Computed values

- Cd2ZnS2Te in P3m1: PET-OMat-S (machine-learned potential) lowest q = 0 optical phonon frequency ν<sub>opt</sub> (minus sign if imaginary) 33.57 1/cm
- CdZnSSe in R3m, +1.12% shear strain between [1-100] and [0001]: DFT-HSE06 calculated lowest direct bandgap 1.798 eV; vs measured: Cd0.5Zn0.5S0.5Se0.5 (wurtzite, P63mc): band gap = 2.43 eV (film, 300 K, optical transmission)
- CMoSi<sub>2</sub>TaY<sub>2</sub> in #8: DFT-HSE06 volume per atom 18.0 Å³/atom
- Al<sub>4</sub>B<sub>3</sub>P<sub>7</sub> in #44: DFT-HSE06 calculated bandgap 1.46 eV
- P<sub>3</sub>SbSi<sub>2</sub>Zn<sub>2</sub> in #5: PET-OMat-S (machine-learned potential) incompressibility 72 GPa
- chromium monoselenide in #194: DFT-r2SCAN (remark: doubtful) average electron speed at the Fermi level 3.428 10⁵ m/s
- HgPbTe<sub>2</sub> in #186: PBE0 calculated bandgap 1.51 eV
- CdFO<sub>2</sub>P in #11: HSE06+D3 mean P-site bond distance (CN = 4) 1.794 Å